VAlC2 (space group P3m1) by TM → V/N 11 Å³/atom
LuCuGe (space group P6₃/mmc, no. 194), in the unit cell of LuCuSi by PET-OMAD-S (machine-learned potential) → lowest optical phonon frequency at Γ (imaginary shown as negative) -84.15 cm-1
wurtzite beryllium oxide, +5.4% shear deformation between [0001] and [11̄00] by r²SCAN-L → theoretical minimum direct energy gap 7.912 eV; vs experimental value: unstrained BeO (wurtzite, P63mc): band gap 10.6 eV
Mg₂Hg₂STe₃ (space group Pmm2, no. 25) by r²SCAN+D4+SOC → harmonic average of the effective mass of holes over crystal directions 0.207 m₀